Formula & Space group & Case & Method & Remark & Result & experimental value \\
\hline
Co3FeGa2Mo2 & #224 & - & DFT-PBE & - & E_form -0.1 eV per atom & - \\
Ge2Pt3SiTi3 & #156 & under biaxial strain of +1% in the (0001) plane & DFT-PBE & - & lattice parameter along the a axis 4.254 angstrom; unit-cell edge length c 10.25 angstrom; mass per unit volume 9.322 g cm⁻³; average nearest-neighbor distance 2.563 angstrom; minimum first-shell coordination distance d_min of Pt 2.524 angstrom; longest Pt–neighbour distance in the first coordination sphere 2.617 angstrom & - \\
S2SeTi3 & #8 & - & DFT-PBEsol & - & minimum first-shell coordination distance d_min of S 2.423 angstrom; longest S–neighbour distance in the first coordination sphere 2.506 angstrom & - \\
CdHg2ZnTe4 & Pmm2 & -1.2% uniaxial strain along [001] & rev-vdW-DF2 & - & V/N 35 Å3/atom & - \\
ordered Cd0.5Hg0.5S0.5Se0.5 & #156 & - & DFT-PBE & without LO-TO splitting & ω_max(Γ) 257 cm-1 & - \\
LiO6Os2Rb2 & #148 & - & DFT-PBE & - & highest spin moment of any atom 0.245 Bohr magnetons & - \\
beta-Ge3N4 & P63/m & +1.5% uniaxial strain along [1-100], other dimensions held & optB88-vdW & - & computed VBM–CBM gap 1.9 eV & - \\
Ga2AlSb3 & Imm2 & - & vdW-DF-C09 & - & computed VBM–CBM gap 0.3 eV & - \\
EuDyCuS3 & Pnma & - & PBE+U & - & lattice parameter along the a axis 10.29 angstrom; b 3.931 angstrom; unit-cell edge length c 12.97 angstrom & - \\
F13Mn4Rb & #82 & - & PBE+U & - & magnetic moment per atom 0.9 μB per atom & - \\
MoBC & P-6m2 & - & revPBE & - & average DOS within approximately ±0.2 eV of the Fermi level 0.462 states/eV per atom; average band velocity magnitude at EF 5.824 10⁵ m/s & - \\
O6SnSr2Zr & #123 & external pressure of 9 GPa & PET-OMat-S (machine-learned potential) & - & V/N 13 Å3/atom & - \\
AlNbO6Pb2 & #123 & - & PW91 & - & hole conductivity effective mass (directional harmonic mean) 0.454 m₀ & - \\
MgZn3F8 & Immm & - & DFT-PBEsol & - & V/N 11 Å3/atom & - \\
ordered GaP0.25As0.75 & #121 & under biaxial strain of -4.5% in the (001) plane & TASK & - & CBM effective mass 0.18 m₀ & GaP0.25As0.75 (alloy, F-43m): electron mass = 0.15 m_e (5.7e+18 carriers per cm³, 300 K, n-type, reflectivity and Faraday rotation) \\
ClCsFRb & #99 & +1.5% axial strain along [110] at fixed cross-section & PBE+D3(BJ) & - & computed Eg (direct) 4.774 eV & - \\
Al2GaP3 & #20 & - & DFT-PBEsol & - & V/N 20 Å3/atom & - \\
I-aurous bromide & #141 & under biaxial strain of +1% in the (110) plane & DFT (LDA) & doubtful: it relaxed to a cell whose proportions differ from the given one's by over 8% & V/N 24 Å3/atom & unstrained AuBr (I41/amd): volume = 27.85 Å³/atom (diffraction) \\
CuPt-ordered In0.5Ga0.5Sb & - & - & DFT-PBE & - & lattice parameter along the a axis 4.546 angstrom; unit-cell edge length c 22.31 angstrom; mass per unit volume 5.341 g cm⁻³; average nearest-neighbor distance 2.741 angstrom; minimum first-shell coordination distance d_min of Sb 2.692 angstrom; longest Sb–neighbour distance in the first coordination sphere 2.867 angstrom & - \\
CuSnO3 & Pca21 & - & DFT-PBEsol & - & average DOS within approximately ±0.4 eV of the Fermi level 0.345 states/eV per atom & - \\
ordered Mg0.5Zn0.5O & #166 & under biaxial strain of -1.5% in the (0001) plane & DFT-PBE & - & computed VBM–CBM gap 2.8 eV & Mg0.5Zn0.5O (alloy): band gap = 4.5 eV (film) \\
Al6AsSb5 & #8 & - & PET-MAD-S 1.6 (machine-learned potential) & - & Hill shear modulus 28.90 GPa; polycrystalline Young's modulus (Hill) 73.37 GPa; Hill-averaged Poisson ratio 0.269; Vickers hardness (empirical model) 4.364 GPa; longitudinal wave speed cL in a polycrystal 4.710 km/s; aggregate shear-wave velocity VS 2.647 km/s & - \\
CoCuPt & #156 & - & DFT-PBEsol & - & V/N 13 Å3/atom & - \\
alpha-alane (aluminum trihydride) & - & ε_[0001] = -2%, uniaxial & DFT (LDA) & - & E_strained − E_unstrained 1.139 meV atom⁻¹; σ (uniaxial, tension positive) -2.288 GPa & - \\